First-principles data

We ran DFT (PBE) on Y2GaIn2As (Amm2, #38) and found that its lattice parameter along the a axis is 6.017 Å, its lattice constant b is 4.463 Å, its cell length c is 10.48 Å, its crystal density is 6.512 g/cm^3, its nearest-neighbor distance averaged over all atoms is 2.968 Å and its d_min(As–first shell) is 2.971 Å. Experimentally, SiC (R3m) has a = 3.08, c = 83.1 Å (33R). Experimentally, SiC (α (6H), P63mc) has a density of 3.2 g/cm³. When 33R-silicon carbide is calculated with DFT (r2SCAN), the lattice parameter along the a axis is 3.078 Å, the cell length c is 83.07 Å, the crystal density is 3.225 g/cm^3, the nearest-neighbor distance averaged over all atoms is 1.884 Å, the d_min(C–first shell) is 1.883 Å and the longest C–neighbour distance in the first coordination sphere is 1.893 Å. We ran PBE+U on Eu2Os3Al10 (P4/mbm, #127) and found that its lattice parameter along the a axis is 8.937 Å and its cell length c is 6.661 Å. We ran r2SCAN+rVV10 on AlBN2 (Aem2) and found that its lattice parameter along the a axis is 5.783 Å, its lattice constant b is 5.923 Å, its cell length c is 4.712 Å, its crystal density is 2.708 g/cm^3 and its nearest-neighbor distance averaged over all atoms is 1.546 Å. When HfTiN (Cmmm) is calculated with DFT (PBEsol), the lattice parameter along the a axis is 6.951 Å, the lattice constant b is 7.489 Å, the cell length c is 3.121 Å, the crystal density is 9.827 g/cm^3, the nearest-neighbor distance averaged over all atoms is 2.119 Å and the d_min(Hf–first shell) is 2.184 Å. When ordered Hf3Ta0.5Nb0.5C4 (C2/m, #12) is calculated with DFT (r2SCAN), the lattice parameter along the a axis is 21.30 Å, the lattice constant b is 3.245 Å, the cell length c is 5.619 Å, the crystal density is 12.37 g/cm^3, the nearest-neighbor distance averaged over all atoms is 2.282 Å and the β (conventional cell) is 95.05 degrees. We ran DFT (PBE) on Ga5AlAs6 (P3m1, #156) and found that its lattice parameter along the a axis is 4.076 Å, its cell length c is 19.94 Å, its crystal density is 4.776 g/cm^3, its nearest-neighbor distance averaged over all atoms is 2.493 Å, its d_min(Al–first shell) is 2.483 Å and its longest Al–neighbour distance in the first coordination sphere is 2.488 Å. We ran DFT (PBEsol) on CoZnTe2 (P-3m1, #164) (uniaxial [11-20] strain of +0.75%) and found that its lattice parameter along the a axis is 4.201 Å, its cell length c is 5.121 Å, its crystal density is 8.010 g/cm^3, its nearest-neighbor distance averaged over all atoms is 2.609 Å, its d_min(Te–first shell) is 2.657 Å and its longest Te–neighbour distance in the first coordination sphere is 2.837 Å. When PtCuGe2 (Pnnm) is calculated with DFT (PBEsol), the lattice parameter along the a axis is 5.133 Å, the lattice constant b is 6.409 Å, the cell length c is 3.887 Å, the crystal density is 10.49 g/cm^3 and the nearest-neighbor distance averaged over all atoms is 2.493 Å. We ran DFT (r2SCAN) on Ti3Nb2Ru5 (P2/m, #10) and found that its lattice parameter along the a axis is 6.933 Å, its lattice constant b is 3.098 Å, its cell length c is 6.972 Å, its crystal density is 9.257 g/cm^3, its nearest-neighbor distance averaged over all atoms is 2.669 Å and its β (conventional cell) is 90.38 degrees. When ordered AlP0.5As0.5 (R3m, #160) is calculated with DFT (PBEsol), the lattice parameter along the a axis is 3.941 Å, the cell length c is 19.32 Å, the crystal density is 3.064 g/cm^3 and the nearest-neighbor distance averaged over all atoms is 2.393 Å. We ran DFT (PBE) on ordered Ta5Ge1.5Si1.5 (Fmm2, #42) and found that its lattice parameter along the a axis is 9.350 Å, its lattice constant b is 12.04 Å, its cell length c is 9.349 Å, its crystal density is 13.33 g/cm^3, its nearest-neighbor distance averaged over all atoms is 2.615 Å and its d_min(Ge–first shell) is 2.493 Å. In experiments on unstrained Mg3Sb2 (La2O3 type, P-3m1), a = 4.582, c = 7.243 Å (alpha form). In experiments on unstrained Mg3Sb2 (hexagonal, P-3m1), the density is 4 g/cm³. We ran DFT (r2SCAN) on magnesium antimonide (P-3m1, #164) (-1.5% isotropic strain within the (0001) plane) and found that its lattice parameter along the a axis is 4.499 Å, its cell length c is 7.298 Å, its crystal density is 4.107 g/cm^3, its nearest-neighbor distance averaged over all atoms is 2.851 Å, its d_min(Sb–first shell) is 2.793 Å and its longest Sb–neighbour distance in the first coordination sphere is 3.085 Å. When GaAl3N4 (C2/m) (+2% biaxial strain in the (001) plane) is calculated with DFT (PBEsol), the lattice parameter along the a axis is 10.50 Å, the lattice constant b is 3.369 Å, the cell length c is 10.29 Å, the crystal density is 4.129 g/cm^3, the nearest-neighbor distance averaged over all atoms is 1.910 Å and the d_min(Ga–first shell) is 1.931 Å. In experiments on Na2OsO4 (P-62m), a = 9.613, c = 3.157 Å (hexagonal, powder, 300 K, synchrotron XRD). When Na2OsO4 (P-62m, #189) is calculated with DFT (PBE), the lattice parameter along the a axis is 9.696 Å, the cell length c is 3.199 Å, the crystal density is 5.743 g/cm^3, the nearest-neighbor distance averaged over all atoms is 2.044 Å, the d_min(Na–first shell) is 2.291 Å and the longest Na–neighbour distance in the first coordination sphere is 2.834 Å. We ran DFT (PBEsol) on HfZr2C2N (P3m1, #156) and found that its lattice parameter along the a axis is 3.264 Å, its cell length c is 7.996 Å, its crystal density is 8.979 g/cm^3 and its nearest-neighbor distance averaged over all atoms is 2.284 Å. When ordered Ge0.2Si0.8 (R3m, #160) (uniaxial [0001] strain of +3%) is calculated with DFT (PBEsol), the lattice parameter along the a axis is 3.854 Å, the cell length c is 48.83 Å, the crystal density is 2.934 g/cm^3, the nearest-neighbor distance averaged over all atoms is 2.378 Å, the d_min(Si–first shell) is 2.371 Å and the longest Si–neighbour distance in the first coordination sphere is 2.447 Å. When TiNbN2 (P4/mmm, #123) is calculated with DFT (PBE), the lattice parameter along the a axis is 3.069 Å, the cell length c is 4.335 Å, the crystal density is 6.863 g/cm^3, the nearest-neighbor distance averaged over all atoms is 2.167 Å, the d_min(Ti–first shell) is 2.167 Å and the longest Ti–neighbour distance in the first coordination sphere is 2.170 Å. We ran DFT (r2SCAN) on V3MoO6 (R3) (+2.4% biaxial strain in the (0001) plane) and found that its lattice parameter along the a axis is 5.093 Å, its cell length c is 13.95 Å, its crystal density is 5.480 g/cm^3, its nearest-neighbor distance averaged over all atoms is 2.008 Å, its d_min(O–first shell) is 1.977 Å and its longest O–neighbour distance in the first coordination sphere is 2.103 Å. When a 2D sheet of GeSb2S4 is calculated with DFT (PBEsol), the lattice parameter along the a axis is 3.806 Å, the nearest-neighbor distance averaged over all atoms is 2.634 Å, the separation of the outermost nuclei along the surface normal is 9.820 Å, the d_min(Sb–first shell) is 2.638 Å and the longest Sb–neighbour distance in the first coordination sphere is 2.860 Å. We ran DFT (PBE) on La2Au3Sb (Pmm2) (+1% biaxial strain in the (001) plane) and found that its lattice parameter along the a axis is 4.029 Å, its lattice constant b is 4.680 Å, its cell length c is 8.363 Å, its crystal density is 10.43 g/cm^3, its nearest-neighbor distance averaged over all atoms is 2.943 Å and its d_min(Sb–first shell) is 2.751 Å. We ran DFT (PBEsol) on Fe5Co3Pt2 (P4/mmm, #123) and found that its lattice parameter along the a axis is 2.730 Å, its cell length c is 16.04 Å, its crystal density is 11.75 g/cm^3, its nearest-neighbor distance averaged over all atoms is 2.484 Å, its d_min(Fe–first shell) is 2.390 Å and its longest Fe–neighbour distance in the first coordination sphere is 2.922 Å. We ran DFT (PBE) on BaCu2PBr (I4mm, #107) and found that its lattice parameter along the a axis is 4.146 Å, its cell length c is 14.45 Å, its crystal density is 5.016 g/cm^3, its nearest-neighbor distance averaged over all atoms is 2.705 Å, its d_min(P–first shell) is 2.233 Å and its longest P–neighbour distance in the first coordination sphere is 2.233 Å. We ran PBE+U on CaEu2Al3Ge3 (P63/mmc, #194) and found that its lattice parameter along the a axis is 4.290 Å and its cell length c is 27.23 Å. Experimentally, unstrained PbBr2 (Pnma) has a density of 6.66 g/cm³ (given as specific gravity). We ran r2SCAN+rVV10 on lead bromide (Cmce, #64) (+1% isotropic strain within the (001) plane) and found that its lattice parameter along the a axis is 4.503 Å, its lattice constant b is 7.601 Å, its cell length c is 12.75 Å, its crystal density is 5.588 g/cm^3, its nearest-neighbor distance averaged over all atoms is 3.043 Å and its d_min(Br–first shell) is 3.043 Å. When PdAg4Cd2In (R-3m, #166) (at p = 4.5 GPa) is calculated with DFT (PBE), the lattice parameter along the a axis is 4.653 Å, the cell length c is 23.07 Å, the crystal density is 10.11 g/cm^3, the nearest-neighbor distance averaged over all atoms is 2.814 Å, the d_min(Ag–first shell) is 2.773 Å and the longest Ag–neighbour distance in the first coordination sphere is 3.340 Å. We ran DFT (PBE) on CdZnO2 (P3m1) and found that its lattice parameter along the a axis is 3.430 Å, its cell length c is 5.678 Å, its crystal density is 6.021 g/cm^3, its nearest-neighbor distance averaged over all atoms is 2.044 Å, its d_min(Zn–first shell) is 1.967 Å and its longest Zn–neighbour distance in the first coordination sphere is 2.064 Å. We ran DFT (LDA) on HgZnS2 (P3m1) (at 8 GPa) and found that its lattice parameter along the a axis is 3.762 Å, its cell length c is 32.15 Å, its crystal density is 6.955 g/cm^3, its nearest-neighbor distance averaged over all atoms is 2.299 Å, its d_min(Zn–first shell) is 2.220 Å and its longest Zn–neighbour distance in the first coordination sphere is 2.276 Å. When Ba2LaCu3O7 (La-123 structure, Pmmm) is measured, a = 3.923, c = 11.782 Å (X-ray diffraction, on the paper's own axes). When La-123 (La-123) (uniaxial [001] strain of +2%) is calculated with DFT (PBEsol), the lattice parameter along the a axis is 3.835 Å, the lattice constant b is 3.898 Å, the cell length c is 11.91 Å, the crystal density is 6.683 g/cm^3, the nearest-neighbor distance averaged over all atoms is 2.093 Å and the d_min(La–first shell) is 2.493 Å. We ran DFT (r2SCAN) on ordered W0.5Mo0.5N (P63/mmc, #194) (-1.5% isotropic strain within the (0001) plane) and found that its lattice parameter along the a axis is 2.810 Å, its cell length c is 11.59 Å, its crystal density is 12.90 g/cm^3, its nearest-neighbor distance averaged over all atoms is 2.149 Å, its d_min(W–first shell) is 2.123 Å and its longest W–neighbour distance in the first coordination sphere is 2.123 Å. We ran DFT (LDA) on WMoIrAg (Pmm2, #25) and found that its lattice parameter along the a axis is 2.738 Å, its lattice constant b is 4.445 Å, its cell length c is 4.890 Å, its crystal density is 16.18 g/cm^3, its nearest-neighbor distance averaged over all atoms is 2.736 Å and its d_min(Mo–first shell) is 2.734 Å. We ran DFT (PBEsol) on TaNbN (Cm) (-0.8% biaxial strain in the (001) plane) and found that its lattice parameter along the a axis is 5.219 Å, its lattice constant b is 9.041 Å, its cell length c is 4.971 Å, its crystal density is 12.23 g/cm^3, its nearest-neighbor distance averaged over all atoms is 2.134 Å and its d_min(Ta–first shell) is 2.126 Å.